[DFT-r2SCAN] Co2H3Mn2O8 in Pm: magnetization M = 0.00 μB/atom
[DFT-PBEsol] Cu2O4Si in I4_1/amd: W (frontier d band) = 1.29 eV, dominant hopping parameter t for the frontier d bands = 0.100 eV, dimensionality of the strong-hopping network = 3, energy spread of the frontier d-orbital levels = 0.00 eV
[r2SCAN+rVV10] B2O3 in P63/mcm, no spin: volume = 13.2 Å³ per atom [measured: B2O3 (P3121): volume = 9.05 Å³/atom (diffraction)]
[DFT-r2SCAN] HfHg2 in I4/mmm: mass density = 15.29 g/cm³, formation energy with respect to competing phases = 60 meV atom⁻¹, cohesive energy E_c = 2.45 eV atom⁻¹, total density of states (TDOS) at E_F = 0.50 per eV per atom
[r2SCAN with spin-orbit coupling, self-consistent] I6MnPb2 in R-3m: self-consistent r2SCAN magnetocrystalline anisotropy constant K = 0.03 MJ/m³, MAE per magnetic atom (r2SCAN, self-consistent) = 0.063 meV
[DFT-r2SCAN] O3-sodium chromium oxide in R-3m: shear modulus of elasticity = 91.1 GPa, modulus of elasticity = 224 GPa
[DFT-PBE] Fe5Si3Ta4 in Amm2, spin-unpolarized: incompressibility = 246 GPa
[r2SCAN+rVV10] Br12NiSc7 in R-3: mass density = 4.28 g/cm³, formation energy with respect to competing phases = -6 meV atom⁻¹, cohesive energy E_c = 4.31 eV atom⁻¹
[r2SCAN+rVV10] AuNa2NiO4 in P2/c: highest magnetic moment on any atom = 0.72 Bohr magnetons, μ_0M = 0.00 T
[r2SCAN+U] CaCrO5Si in C2/c: formation enthalpy = -2.88 eV atom⁻¹
[PBEsol against the same structure] lithium metahafnate in C2/c, compare: structure: PBEsol energy relative to the lower-energy structure in its trial report = -6 meV atom⁻¹
[r2SCAN+U] Fe15O32Si8 in C2/m (remark: the magnetic order is undecided): highest magnetic moment on any atom = 3.85 Bohr magnetons, μ_0M = 1.14 T, magnetic energy difference ΔE = E_other − E_FM (lowest-energy other order) = 0.0 meV per magnetic atom
[DFT-r2SCAN] Au2HgP2 in Cmcm: mass density = 10.37 g/cm³, formation energy with respect to competing phases = -87 meV atom⁻¹, cohesive energy E_c = 3.02 eV atom⁻¹, total density of states (TDOS) at E_F = 0.01 per eV per atom
[DFT-PBE] cesium hexabromoplatinate(IV) in Fm-3m: formation enthalpy = -1.07 eV atom⁻¹
[DFT-HSE06] HMgO4P in P2_1: calculated E_gap = 7.58 eV
[r2SCAN+rVV10] NbOTe in Pmmn: magnetization M = 0.00 μB/atom